Formula, Symmetry, Case, Method, Remark, Result, experimental value
Ti2Ni3Be, P63/mmc, (0001) surface, DFT-r2SCAN, -, adsorption energy of O by r2SCAN -2.799 eV, -
NbSeS, "Pnnm, no. 58", -, r²SCAN+rVV10, the magnetic order is undecided, largest atomic moment 0.45 μB; magnetisation 0.15 T; size of the spin polarisation at Fermi level 67 %; lead of parallel spins over the best other order 0.0 meV per magnetic atom, -
Hg2OF2, "C2/m, no. 12", -, DFT-HSE06, -, calculated band gap 1.95 eV, -
diopside (CaMgSi2O6), -, -, DFT-r2SCAN, -, volume 10.9 Å³/atom, volume 10.98 Å³/atom (diffraction)